Calculated properties

formula & space group & system & experimental value & theory & remark & calculated minimum direct band gap [eV] \\
\hline
rhombohedral ordered Ga$_{0.4}$Al$_{0.6}$N & R3m & - & Ga0.4Al0.6N (alloy, wurtzite, P63mc): band gap 4.72 eV (film, 295 K, optical transmission) & HLE17 & - & 3.392 \\
orthorhombic ordered Ga$_{0.5}$Al$_{0.5}$N & Pmn2$_{1}$ & - & - & DFT (PBEsol) & - & 2.872 \\
AlGaSe2 & Cm & - & - & DD-PBE0 & - & 2.578 \\
orthorhombic CdLiVO$_{4}$ & Cmcm & P = 5 GPa & - & r2SCAN meta-GGA & - & 3.346 \\
cubic LaAuSn & F-43m & - & - & HSE06 hybrid DFT & - & 0.898 \\
NaZnAsO4 & I-4 & - & - & HSEsol & - & 5.124 \\
N & P63/mmc & +3% uniaxial strain along [11-20] & N2 (Pa-3): optical gap 8.5 eV (film, 6 K, VUV absorption) & BEEF-vdW & - & 6.954 \\
MgGeN2 & I-42d & -1.2% biaxial strain in the (110) plane & MgGeN2 (Pna21): band gap 4.28 eV (film, optical transmittance) & revTPSS & - & 2.722 \\
rock-salt ZnO & Fm-3m & +0.5% uniaxial strain along [001] & unstrained ZnO (wurtzite, P63mc): band gap 3.2 eV & TASK & - & 3.856 \\
tetragonal ordered Sn$_{0.3}$Si$_{0.7}$ & I-4m2 & - & - & HISS & doubtful & 0.270 \\
monoclinic Si & C2/m & P = 1 GPa & Si (Fd-3m) at ambient pressure: smallest direct gap 3.37 eV (0 K, at Gamma point) & r2SCAN meta-GGA & - & 0.721 \\
tetragonal HgBr & I4/mmm & - & - & HSE06+D3 & - & 3.580 \\